How well do first-principles methods describe Na2BSO4F3 (P-1)?

Highest zone-center phonon (calculated without LO-TO splitting)
- calculated, r²SCAN: 1243 cm⁻¹
- measured: 1236 cm⁻¹ (powder, FT-IR)